Calculated properties

Crystal & Symmetry & Functional & Total magnetic moment per atom [μB/atom] & observed \\
\hline
CuSi2N3 & Cmc21 & DFT (r2SCAN) & 0.0 & - \\
U3Pt3Ga8 & Immm & DFT (PBEsol) & 0.5 & - \\
Mg7Pd & Im-3m & DFT (r2SCAN) & 0.0 & - \\
V(OH)2 & P-3m1 & r²SCAN+U+rVV10 & 0.0 & - \\
Sr2PdWO6 & P2_1/c & DFT (r2SCAN) & 0.0 & - \\
AgGaI4 & I-4 & DFT (r2SCAN) & 0.0 & - \\
CaSn2 & P-3m1 & DFT (r2SCAN) & 0.0 & - \\
MnCrF6 & P-1 & r²SCAN+U+rVV10 & 0.0 & - \\
Zr5Ga3B & P63/mcm & DFT (r2SCAN) & 0.0 & - \\
CsCu2P4 & I4/mmm & DFT (r2SCAN) & 0.0 & - \\
RbVF3 & Fd-3m & r²SCAN+U & 0.6 & - \\
Sr4SbI5 & Cmmm & r²SCAN+rVV10 & 0.0 & - \\
Ba2Mg14Ru3 & R-3m & DFT (r2SCAN) & 0.2 & - \\
PtAuAl3 & P3m1 & r²SCAN+rVV10 & 0.0 & - \\
NaGdS2 & R-3m & hybrid DFT (HSE06) & 0.0 & saturation moment per atom = 1.8 μB (powder, 0.5 K, SQUID magnetometry) \\
SrAlSnH & P6_3mc & DFT (r2SCAN) & 0.0 & - \\